Computed values

At the GFN1-xTB (tight binding) level, ordered Si₀.₅Ge₀.₅ (#6) (+2% equibiaxial strain in (001), other strain components zero) shows a strain energy of 9.936 meV atom⁻¹ and a mean in-plane stress σ∥ (positive = tensile) of 3.245 GPa. At the DFT-PBE level, ordered Ge₀.₅Si₀.₅O₂ (#20) (at the lattice parameters of SnSiO₄) shows a mean nearest-neighbor separation of 1.656 Å and a mean distance d_avg of the 4 nearest atoms from the Ge site of 1.754 Å. At the PBE0 level, spinel CdCr2S4 (Fd-3m) (remark: doubtful: the step to a band edge, which was taken from another method's bands, may not hold here) shows a calculated Eg of 2.5 eV. In experiments on it, the optical gap is 1.6 eV (spinel, 300 K, approximate). According to DFT-PBE, Al₂Ga₂N₃As (#8) (+1.5% axial strain along [001] at fixed cross-section) has a mean nearest-neighbor separation of 2.019 Å, a shortest As–neighbor distance in the first coordination shell of 2.307 Å and a longest As–X distance (X = first-shell neighbor) of 2.313 Å. At the DFT-PBE level, In₆PAs₄Sb (#146) ([1-100] axis strained uniaxially by +0.5%) shows an average transverse strain of -0.146 %. At the DFT-r2SCAN level, B1 lithium chloride ([111] axis strained uniaxially by -2%) (remark: doubtful) shows a lattice parameter a of 5.098 Å, a mean nearest-neighbor separation of 2.549 Å, a shortest Cl–neighbor distance in the first coordination shell of 2.549 Å and a longest Cl–X distance (X = first-shell neighbor) of 2.549 Å. In experiments on unstrained LiCl (NaCl structure, Fm-3m), a = 5.14 Å (298 K). According to LAK, a nanosheet of ordered W₀.₅Mo₀.₅Se₂ has a calculated minimum direct energy gap of 1.710 eV. According to DFT-PBEsol, L10 PtCo (ferromagnetic) has a net magnetic moment μ of 1.2 μB per atom. In experiments on PtCo (P4/mmm), the net moment is 1.2 μB/atom. According to DFT-PBE, InCu₄CoNd (#62) has a lattice parameter a of 8.407 Å, a cell parameter along the b axis of 4.997 Å and a lattice constant c of 10.62 Å. At the SevenNet-l3i5 (machine-learned potential) level, ordered PbHf₀.₅Ti₀.₅O₃ (#225) ((001) plane strained biaxially by +0.75%) shows a strain energy of 1.469 meV atom⁻¹ and a mean in-plane stress σ∥ (positive = tensile) of 2.311 GPa. At the DFT-r2SCAN level, Ti₂HfSr₃O₉ (#164) shows a ΔHf of -3.6 eV per atom. According to SevenNet-l3i5 (machine-learned potential), wurtzite gallium(III) antimonide (#186) ([11-20] axis strained uniaxially by -2.4%) has a strain energy of 2.364 meV atom⁻¹ and an applied uniaxial stress (σ > 0 for tension) of -1.045 GPa. At the DFT-PBE level, indium monoantimonide (InSb) ((001) plane strained biaxially by +3%) (remark: doubtful: differences from other cells or methods may come from unequal k-meshes, smearings or other settings; without LO-TO splitting) shows a highest Γ-point phonon frequency of 160 cm-1. Measurements on unstrained InSb (zinc blende, F-43m) find a highest zone-centre phonon of 180 cm⁻¹ (Raman spectroscopy). At the LDA (VWN) level, FePt₃ (#123) (+3.6% equibiaxial strain in (001), other strain components zero) shows a net magnetic moment μ of 0.0 μB per atom. Experimentally, unstrained FePt3 (disordered fcc, Fm-3m) has a saturation moment per atom of 1 μB (disordered by cold working, low temperature). According to DFT-PBEsol, V₂Ti₂WC₅ (#160) has a D(E) averaged from about 0.2 eV below to about 0.2 eV above EF of 0.338 states/eV per atom. According to DFT-PBEsol, AlCd₂AgTe₄ (#6) has a calculated Eg of 0.2 eV. At the DFT-PBE level, titanium orthosilicate (TiSiO₄) (#65) (+2% axial strain along [001] at fixed cross-section) shows a lowest q = 0 optical phonon frequency ν_opt (minus sign if imaginary) of -77.96 cm-1. According to PET-OMAD-S (machine-learned potential), VHfN₂ (#166) has a C44 of 191.3 GPa, a Poisson's ratio νH in the Hill approximation of 0.272, a longitudinal sound velocity vl (polycrystalline) of 6.451 km/s, a polycrystalline shear wave velocity of 3.612 km/s and a Debye temperature from elastic wave velocities of 556.4 K. At the DFT-PBE level, a nanosheet of Sb₂OTe₂ (in-plane strain: +0.75%, biaxial) shows an electron affinity χ of 3.7 eV. According to SevenNet-l3i5 (machine-learned potential), In₂Sc₂YN₅ (#107) has an average volume per atom of 13 Å³ per atom. At the DFT-PBE level, A15 IrV₃ shows a D(E) averaged from about 0.2 eV below to about 0.2 eV above EF of 0.658 states/eV per atom. At the DFT (LDA) level, CrNb₃Hf₃N₇ (#8) ((010) plane strained biaxially by -0.75%) shows a D(E) averaged from about 0.4 eV below to about 0.4 eV above EF of 0.324 states/eV per atom, a strain energy of 2.139 meV atom⁻¹ and a mean in-plane stress σ∥ (positive = tensile) of -4.239 GPa. According to DFT-PBE, ordered Mg₀.₅Cd₀.₂₅Zn₀.₂₅S (#99) (remark: without LO-TO splitting) has a highest Γ-point phonon frequency of 301 cm-1. At the MACE-MPA-0 (machine-learned potential) level, Mn2AlSb (P21) (remark: without LO-TO splitting) shows a highest Γ-point phonon frequency of 298 cm-1.